Calculated properties

| Compound | Symmetry | System | measured | Functional | Remark | Result |
|---|---|---|---|---|---|---|
| NaMnCl₃ | R-3 | - | formation enthalpy = -214.5 kcal/mol (298 K, solution calorimetry) | LDA | - | E_form -1.53 eV/atom |
| TiNbPt₆ | P4/mmm | - | - | r2SCAN+SOC | - | density of states within about 0.2 eV of the Fermi energy 1.033 states/eV per atom |
| Ag₄Zn₂SnGeS₈ | P1 | - | - | PET-OMat-S (machine-learned potential) | - | incompressibility 55 GPa |
| ordered K₂S₀.₅Se₀.₅ | P4/mmm | - | - | PBEsol | - | E_form -1.08 eV/atom |
| PbSi₆C | P3m1 | - | - | r2SCAN+SOC | - | density of states within about 0.2 eV of the Fermi energy 0.214 states/eV per atom |
| NbNiCuAl | F-43m | - | - | MACE-MPA-0 (machine-learned potential) | - | E_form -0.29 eV/atom |
| Ta2VMo2 | R-3m | - | - | PET-MAD-S 1.6 (machine-learned potential) | - | E_form -0.10 eV/atom |
| Cd₂PbO₄ | C2/m | - | - | r2SCAN+rVV10 | - | E_form -1.16 eV/atom |
| InGa₂AlSb₄ | P3m1 | - | - | HSE06 | - | calculated band-gap energy 0.56 eV |
| Pd₆In₃Mg₂Ga | Cmmm | - | - | PBEsol | - | lowest optical phonon frequency at Γ (imaginary shown as negative) 54.29 cm-1 |
| Pt₅AgP | P4/mmm | - | - | PBEsol | - | average volume per atom 15.2 A^3/atom |
| Rb4HI3 | Pm-3m | - | - | LDA | - | E_form -1.34 eV/atom |
| PbS₂ | I4/mcm | - | - | N12 | - | lowest optical phonon frequency at Γ (imaginary shown as negative) 42.63 cm-1 |
| Mg₂SnSiN₄ | I-42m | at 4 GPa | - | AM05 | - | ⟨ε∞⟩ 5.192; mean long-wavelength refractive index 2.279; birefringence (ne − no) -0.178 |
| InAl₄P₃As₂ | Imm2 | - | - | PBEsol | - | average volume per atom 22.3 A^3/atom |
| CsNdO₂ | R-3m | at 8 GPa | - | PBE0-1/3 | doubtful | calculated band-gap energy 2.82 eV |
| MgCdPb₂P₄ | I-4 | - | - | r2SCAN | - | average volume per atom 26.8 A^3/atom |
| AgInSTe | I2₁2₁2₁ | - | - | LDA (VWN) | doubtful: the gap is so narrow that the bands may be crossed or inverted | calculated smallest direct gap 0.090 eV |
| Ni6GeSi2 | P-62m | - | - | optB86b-vdW+SOC | - | density of states within about 0.2 eV of the Fermi energy 0.362 states/eV per atom |
| Hg₄SSe₂Te | Cmmm | - | - | HSE06 | - | density of states within about 0.2 eV of the Fermi energy 0.386 states/eV per atom |
| ordered In₀.₂₅Al₀.₇₅Se | P6₃mc | at 4.5 GPa | - | LDA | - | calculated band-gap energy 0.54 eV |
| ZnNbPt₂ | P4/mmm | - | - | PBEsol | without LO-TO splitting | highest-frequency Γ mode without LO–TO splitting 234 cm-1 |
| TlInCd₂F₄Cl₂ | I4mm | at 1 GPa | - | r2SCAN-L | - | calculated band-gap energy 1.73 eV |
| Al4PAs3 | Pmm2 | -4.5% uniaxial strain along [001], other dimensions held | - | PET-MAD-S 1.6 (machine-learned potential) | - | energy difference ΔE with respect to the unstrained lattice 15.59 meV per atom; stress along the uniaxial loading direction (positive for tension) -5.049 GPa |
| CaSnSeO₆ | P312 | - | - | HISS+SOC | - | incompressibility 121 GPa |
| In2GaAl2As5 | I-4m2 | on the lattice of In2GaAl2P5 | - | PBEsol | doubtful | ε(0) 12.9 |
| Sc₂Mn₂Ni₃Rh | Fmmm | - | - | PBEsol | - | average volume per atom 13.7 A^3/atom |
| Pb3SnTe4 | C2/m | - | Sn0.25Pb0.75Te (alloy, Fm-3m): highest zone-centre phonon = 35.7 cm⁻¹ (film, 300 K, infrared reflectivity) | r2SCAN | without LO-TO splitting | highest-frequency Γ mode without LO–TO splitting 107 cm-1 |
| PbCdSn₂S₄ | C2/m | - | - | LDA | - | average volume per atom 22.7 A^3/atom |
| Ca₂CuO₃ | Immm | -3% uniaxial strain along [100] | unstrained Ca2CuO3 (Immm): volume = 12.56 Å³/atom (diffraction) | PET-OMat-S (machine-learned potential) | - | average volume per atom 12.5 A^3/atom |
| HfMo₃CN₃ | Amm2 | - | - | r2SCAN+SOC | - | density of states within about 0.2 eV of the Fermi energy 0.419 states/eV per atom |
| WNbGeSi₃ | P4/mmm | - | - | r2SCAN | - | E_form -0.29 eV/atom |